Computed values

- MgBi2O6 (P-31m): rev-vdW-DF2 (remark: doubtful: the gap is so narrow that the bands may be crossed or inverted) calculated band gap 0.04 eV [experiment: MgBi2O6 (P42/mnm): optical gap = 1.8 eV (diffuse reflectance)]
- CdZnSn₂Sb₄ (I4̄), at a pressure of 4.5 GPa: DFT (PBEsol) (remark: without LO-TO splitting) highest Γ-point phonon frequency 220 cm^-1
- Nb (Fd3̄m): DFT (PBEsol) (remark: doubtful: two programs disagree under PBEsol) λ 0.404 [experiment: Nb (bcc, Im-3m): electron–phonon coupling constant = 1.04 (tunnelling, proximity electron tunneling spectroscopy)]
- AgAlSe₂ (P3m1), under uniaxial strain of +0.75% in the [11̄00] direction: r2SCAN meta-GGA calculated E_g^dir 1.587 eV [experiment: unstrained AgAlSe2 (chalcopyrite, I-42d): band gap = 2.55 eV]
- GaAlP₂ (P4̄m2), (110) in-plane biaxial strain of -0.8%: GFN1-xTB (tight binding) volume per atom 21.8 Å3/atom
- Li₂AuIn (F4̄3m): HSE06 hybrid DFT DOS near E_F (about ±0.2 eV) 0.270 states/eV per atom, average Fermi velocity 12.13 10⁵ m/s
- CaLaPdCu (F4̄3m): HSE06 hybrid DFT volume per atom 23.8 Å3/atom
- AgSbTe (C2/c): DFT (PBEsol) (remark: doubtful: two programs disagree under PBEsol) volume per atom 26.7 Å3/atom